DFT results

formula; space group; case; theory; result; observed
CCr2In; #194; -; DFT-r2SCAN; "largest atomic magnetic moment 2.07 μ_B; magnetic polarization J 0.00 T; spin polarization ratio at the Fermi energy (absolute value) 0.00 %; energy of the lowest non-ferromagnetic order relative to the ferromagnetic state -147 meV per magnetic atom"; -
In2Ni3O6; #12; -; r2SCAN+U; theoretical density 6.77 g/cm^3; -
Sb2Se2Te; #160; (01-18) surface plane; r2SCAN+rVV10; surface energy per unit area 0.33 J m-2; -
N2O7V; #2; -; r2SCAN+U+rVV10; heat of formation -0.93 eV atom⁻¹; -
La2AlSe5; Cm; -; r2SCAN+rVV10; "theoretical density 5.35 g/cm^3; decomposition energy ΔE_d (compound minus competing phases) 19 meV/atom; cohesion energy 5.02 eV atom⁻¹"; -
Cs2SnI4; Cmce; -; DD-RSH-CAM with spin-orbit coupling; computed DD-RSH-CAM minimum direct gap minus fundamental gap 0.00 eV; -
As2Se5Zr; #2; -; r2SCAN+rVV10; heat of formation -0.64 eV atom⁻¹; -
LiI; P63mc; -; DFT-HSE06; computed band-gap energy 5.40 eV; LiI (P63mc): optical gap = 6.12 eV (film, exciton spectrum)